First-principles data

Task: estimate the DFT (PBEsol) result for O4 Si1 Sn1 (P2₁, #4) (-1.5% (010) biaxial strain).
Answer: electron effective mass m* 0.51 m_e

Q: What does r2SCAN meta-GGA give for Rb (Im-3m)?
A: The elastic stiffness coefficient c44 is 1.77 GPa and the ν_H is 0.332.
Experiment gives Rb (Im-3m) a C44 of 1.71 GPa (cubic, single crystal, 170 K) and a Poisson's ratio of 0.352 (Voigt-Reuss-Hill average of measured elastic constants).

Q: What does DFT (PBEsol) give for Sc3In2N5 (R-3m) (-3.6% uniaxial strain along [0001])?
A: The mean lateral strain ε_lat is 0.809 %.

Task: estimate the MACE-MPA-0 (machine-learned potential) result for YInGa2Al2P6 (Cm) (-0.8% biaxial strain in the (010) plane).
Answer: volume per atom 22.9 Å^3/atom

Task: estimate the PET-MAD-S 1.6 (machine-learned potential) result for N2 Ta1 Zr1 (P-6m2, #187) (uniaxial [11-20] strain of -2.25%) (remark: without LO-TO splitting).
Answer: maximum zone-center phonon frequency (no LO-TO splitting) 703 cm^-1

Q: What does SevenNet-l3i5 (machine-learned potential) give for K2TaNbS6 (P4/mmm) (remark: without LO-TO splitting)?
A: The maximum zone-center phonon frequency (no LO-TO splitting) is 390 cm^-1.

Q: What does DFT (PBEsol) give for Al1 Ga1 (R-3m, #166) ((0001)-plane biaxial strain: -3%, cell clamped out of plane) (remark: doubtful: the k-mesh, or the interpolation on it, may be too coarse)?
A: The avg. NN distance r_NN is 2.802 Å, the minimum first-shell distance around Al is 2.802 Å and the longest center-to-vertex distance in the Al coordination polyhedron is 2.849 Å.

Q: What does DFT (PBE) give for Au1 Ni2 Pt1 Si2 (P3m1, #156)?
A: The computed E_g is 0.00 eV.

Task: estimate the DFT (PBEsol) result for Fe4 Ni1 (Fmmm, #69).
Answer: unit-cell parameter a 2.830 Å, b 3.909 Å, cell length c 19.58 Å, mass per unit volume 8.649 g cm⁻³, avg. NN distance r_NN 2.410 Å and minimum first-shell distance around Fe 2.407 Å

Q: What does DFT (PBEsol) give for an ultrathin sheet of Se2 W1 (in the WS₂ lattice)?
A: The ionisation energy is 5.01 eV.

Task: estimate the r2SCAN meta-GGA result for Ga2 La1 (P6/mmm, #191) (remark: without LO-TO splitting).
Answer: maximum zone-center phonon frequency (no LO-TO splitting) 247 cm^-1

Q: What does AM05 give for O6 Si1 Ti2 (C2, #5) (-3% strain along [001], no Poisson relaxation) (remark: doubtful)?
A: The harmonic mean of the directional hole effective masses is 1.880 m_e, the strain energy is 3.181 meV/atom and the axial stress under uniaxial loading (tensile positive) is -1.259 GPa.